Computed values

formula; symmetry; system; theory; remark; result; experiment
Fe13Sn3; Pm-3m; at 10 GPa; DFT (PBEsol); -; "lattice constant a 5.753 Å; density 9.436 g/cm³; mean distance to the nearest neighbour 2.429 Å; shortest distance from Sn to its first shell of neighbours 2.536 Å; longest distance from Sn to its first shell of neighbours 2.536 Å; change in volume -5.064 %"; -
Ni; I4/mmm; -; DFT (PBE); -; "lattice constant a 2.488 Å; lattice constant c 3.500 Å"; -
PtNiGe2; Pmc2_1; +2.4% uniaxial strain along [010]; DFT (PBEsol); -; "lattice constant a 3.527 Å; lattice constant b 6.117 Å; lattice constant c 5.477 Å; density 11.21 g/cm³; mean distance to the nearest neighbour 2.400 Å; shortest distance from Ge to its first shell of neighbours 2.384 Å"; -
ZrPtCo2Si4; Pm; at 8 GPa; DFT (PBEsol); -; "lattice constant a 4.224 Å; lattice constant b 4.047 Å; lattice constant c 6.109 Å; density 8.218 g/cm³; mean distance to the nearest neighbour 2.303 Å"; -
Ba2CrAlO5; Imma; -; PBE+U; -; "lattice constant a 5.782 Å; lattice constant b 15.01 Å; lattice constant c 5.983 Å"; -
InGaAs2; Aem2; -; r2SCAN meta-GGA; -; "lattice constant a 8.348 Å; lattice constant b 8.325 Å; lattice constant c 11.73 Å; density 5.450 g/cm³; mean distance to the nearest neighbour 2.500 Å; shortest distance from Ga to its first shell of neighbours 2.455 Å"; -
Ga3AlP4; Amm2; -1% biaxial strain in the (001) plane; DFT (PBE); -; "lattice constant a 3.857 Å; lattice constant b 7.710 Å; lattice constant c 11.11 Å; density 3.621 g/cm³; mean distance to the nearest neighbour 2.374 Å; shortest distance from Al to its first shell of neighbours 2.372 Å"; -
rutile PbO2; -; -; DFT (PBE); -; "lattice constant a 5.084 Å; lattice constant c 3.444 Å; density 8.927 g/cm³; mean distance to the nearest neighbour 2.207 Å"; a = 4.941, c = 3.374 Å (plattnerite), density = 9.375 g/cm³ (plattnerite, given as specific gravity)
GaAl4Sb5; R3m; -0.75% biaxial strain in the (0001) plane; DFT (PBE); -; "lattice constant a 4.373 Å; lattice constant c 54.12 Å; density 4.372 g/cm³; mean distance to the nearest neighbour 2.684 Å; shortest distance from Al to its first shell of neighbours 2.683 Å; longest distance from Al to its first shell of neighbours 2.700 Å"; -
Ba2SrIrO6; Fm-3m; -; DFT (PBEsol); not the ground state; "lattice constant a 8.518 Å; density 6.992 g/cm³; mean distance to the nearest neighbour 2.183 Å; shortest distance from Sr to its first shell of neighbours 2.336 Å; longest distance from Sr to its first shell of neighbours 2.336 Å"; -
Ga5NP2As2; R3m; -; DFT (PBE); -; "lattice constant a 3.849 Å; lattice constant c 47.11 Å; density 4.735 g/cm³; mean distance to the nearest neighbour 2.290 Å"; -
CaCoSi2O6; C2/c; +2% uniaxial strain along [010]; DFT (PBEsol); -; "lattice constant a 9.803 Å; lattice constant b 9.016 Å; lattice constant c 5.167 Å; density 3.788 g/cm³; mean distance to the nearest neighbour 1.736 Å; shortest distance from Ca to its first shell of neighbours 2.317 Å"; CaCoSi2O6 (C2/c): a = 9.806, b = 8.95, c = 5.243 Å (single crystal, single-crystal X-ray diffraction, on the paper's own axes)
Sc7InN8; C2/m; -; DFT (PBE); -; "lattice constant a 10.62 Å; lattice constant b 3.212 Å; lattice constant c 11.12 Å; density 4.814 g/cm³; mean distance to the nearest neighbour 2.236 Å; β of the conventional cell 99.88 °"; -
Pt3Ni5Ge2Si2; P3m1; -; DFT (PBEsol); -; "lattice constant a 3.932 Å; lattice constant c 11.54 Å; density 11.61 g/cm³; mean distance to the nearest neighbour 2.370 Å"; -
NbPBr; P-6m2; -1.5% biaxial strain in the (0001) plane; PBE+D3(BJ); -; "lattice constant a 3.310 Å; lattice constant c 24.36 Å; density 5.857 g/cm³; mean distance to the nearest neighbour 2.544 Å; shortest distance from Nb to its first shell of neighbours 2.435 Å; longest distance from Nb to its first shell of neighbours 2.678 Å"; -
Ba2NiReO6; Fm-3m; -; PBE+U; -; lattice constant a 8.131 Å; a = 8.053 Å